First-principles data

[DFT-PBEsol] orthorhombic Nb5In3 intermetallic (Cmmm): computed E_gap = 0.00 eV
[DFT-HSE06] sulvanite-type VCu3Te4 (remark: doubtful: it includes the strain energy of another functional's geometry): formation energy per atom = -0.36 eV per atom
[DFT-r2SCAN] InGaTe (P3m1), +1% uniaxial strain along [0001]: average volume per atom = 27.5 A^3/atom
[DFT-r2SCAN] InGa2AlO6 (R-3), at 10 GPa: lowest q = 0 optical phonon frequency ν_opt (minus sign if imaginary) = 121.1 cm⁻¹, κl,avg (300 K) = 9.123 W/m-K, in-plane (⊥ c) lattice thermal conductivity at 300 K = 9.518 W/m-K, lattice thermal conductivity (κxx + κyy + κzz)/3 at 300 K with one isotope per element = 9.143 W/m-K
[DFT-PBEsol] hexagonal La2O3: computed E_gap = 3.77 eV; vs observed: band gap 5.4 eV (single crystal, optical absorption edge)
[SOGGA] tetragonal Ni8Sn intermetallic (I4/mmm): net spin moment = 0.26 Bohr magnetons per atom
[PET-OMat-S+D3(BJ) (machine-learned potential)] cassiterite (SnO2): κl,avg (300 K) = 36.28 W/m-K, in-plane (⊥ c) lattice thermal conductivity at 300 K = 30.11 W/m-K, c-axis lattice thermal conductivity at 300 K = 48.60 W/m-K, lattice thermal conductivity (κxx + κyy + κzz)/3 at 300 K with one isotope per element = 38.23 W/m-K; vs observed: thermal conductivity 0.311 W/(cm K) (ceramic, 315 K, 98 wt% SnO2, bulk density 6.5 g/cm3), thermal conductivity 55 W/(m K) (rutile, in the basal plane), thermal conductivity 51.4 W/(m K) (tetragonal, single crystal, along c, 298 K, laser flash)
[DFT-r2SCAN] cubic Ba2PSbO6 (Fm-3m): mh* (harmonic average over directions) = 0.890 m_e, modulus of rigidity (Hill average) = 76.82 GPa, modulus of elasticity (Hill average) = 197.9 GPa, Poisson's ratio (Hill) = 0.288, longitudinal wave speed cL in a polycrystal = 6.249 km/s